Simulation summary

formula  space group  system  experiment  functional  remark  result
MnGa4  Im-3m, No. 229  biaxially strained by +3.6% in the (001) plane  MnGa4 (Im-3m): ordered moment = 0.8 μB (for Mn, at 1.5 K, by neutron powder diffraction, on a polycrystal)  DFT-PBE  -  density of states within about 0.4 eV of the Fermi energy 0.360 states/eV per atom; maximum site-projected spin moment 1.179 μ_B
CoP  Pnma  -  -  DFT-r2SCAN  -  density of states within about 0.2 eV of the Fermi energy 0.502 states/eV per atom
HfMoN2  P-6m2, No. 187  -  -  DFT-r2SCAN  -  density of states within about 0.2 eV of the Fermi energy 0.401 states/eV per atom; ⟨vF⟩ 4.775 10⁵ m/s
YCu2Er  Fm-3m, No. 225  -  -  DFT-r2SCAN  -  incompressibility 74 GPa
cuprous aluminum tetrachloride  P2/m, No. 10  -  -  PBE+D3(BJ)  -  formation energy -1.2 eV per atom
Sc3BPb  Pm-3m  -  -  DFT (LDA)  -  density of states within about 0.2 eV of the Fermi energy 0.279 states/eV per atom; arithmetic mean of the Voigt and Reuss shear moduli 74.22 GPa; modulus of elasticity (Hill average) 174.3 GPa; C11 209.6 GPa; C12 29.11 GPa; C44 65.10 GPa
Mg2Cd4ZnHgTe8  Imm2, No. 44  biaxially strained by +1% in the (001) plane  -  DFT-PBE  -  elastic strain energy 0.827 meV atom⁻¹; avg. in-plane stress (+ = tension) 0.377 GPa
Ge3Si3N8  P-6, No. 174  -  -  MACE-MPA-0+D3(BJ) (machine-learned potential)  -  V/N 11 Å^3/atom
SiGe  Pmma  +2.4% biaxial strain in the (100) plane, other dimensions held  -  r2SCAN+rVV10  -  elastic strain energy 16.10 meV atom⁻¹; avg. in-plane stress (+ = tension) 4.791 GPa
Cd8S5Se3  Pm, No. 6  +1% strain applied along the [001] axis  -  DFT (LDA)  -  V/N 25 Å^3/atom
BaSrZr2O6  P4/mmm, No. 123  biaxially strained by -4.5% in the (001) plane  -  DFT-PBE  -  computed bandgap 3.3 eV
hexagonal InGaO3  P63/mmc, No. 194  with the lattice vectors of LuGaO3  -  DFT-PBEsol  -  directionally averaged hole effective mass (harmonic mean) 1.484 m_e
TaW2  Fmmm  +1.2% biaxial strain in the (001) plane  -  EAM (force field)  without LO-TO splitting  maximum zone-center phonon frequency (no LO-TO splitting) 200 cm^-1
WPCl  P-6m2, No. 187  with the lattice vectors of WPBr  -  PBE+D3(BJ)  -  density of states within about 0.2 eV of the Fermi energy 0.887 states/eV per atom
ice VIII (water)  -  -  density = 1.49 g/cm³ (ice VIII, 110 K, data reduced to 1 atm), a = 4.678, c = 6.803 Å (diffraction)  PBE+D3(BJ)  -  crystal density 1.577 g cm⁻³; average distance from each atom to its closest neighbor 0.998 Å; lattice constant a 4.723 Å; minimum distance from H to any other atom 0.998 Å
HfTiCl8  P2, No. 3  -  -  PBE+D3(BJ)  doubtful  directionally averaged hole effective mass (harmonic mean) 2.039 m_e
barium monogermanide  Cmcm, No. 63  -1% strain applied along the [001] axis  unstrained BaGe (Cmcm): volume = 32.45 Å³/atom (diffraction)  DFT-PBE  -  V/N 34 Å^3/atom
BaCaZrTiO6  F-43m  -  -  DFT-PBE  -  crystal density 5.099 g cm⁻³; average distance from each atom to its closest neighbor 2.166 Å; lattice constant a 8.130 Å; ⟨dNN⟩ (Ba site, 12-fold coordination) 2.875 Å
ScAl3O6  Pm, No. 6  with the lattice vectors of GaAl3O6  -  rSCAN  -  me* 0.50 m_e
cadmium chloride  -  two-dimensional crystal  -  DFT (LDA)  -  E_vac − E_VBM 7.9 eV
WNbVSi6  P2, No. 3  -  -  DFT (LDA)  -  density of states within about 0.2 eV of the Fermi energy 0.380 states/eV per atom
PZT 50/50  I4mm, No. 107  biaxially strained by +0.75% in the (001) plane  -  DFT-PBEsol  -  lattice constant a 5.711 Å; c 8.221 Å; crystal density 8.044 g cm⁻³; average distance from each atom to its closest neighbor 2.058 Å; minimum first-shell distance around Zr 1.953 Å; largest Zr–ligand distance in the first coordination shell 2.296 Å
Cs2SnBr3I3  R3m, No. 160  biaxially strained by -1% in the (11-20) plane  -  DFT-r2SCAN  -  me* 0.31 m_e
lanthanum tantalate  Cmc21, No. 36  biaxially strained by +1.5% in the (001) plane  unstrained LaTaO4 (Cmc21): volume = 13.63 Å³/atom (diffraction)  PET-MAD-S 1.6+D3(BJ) (machine-learned potential)  -  V/N 14 Å^3/atom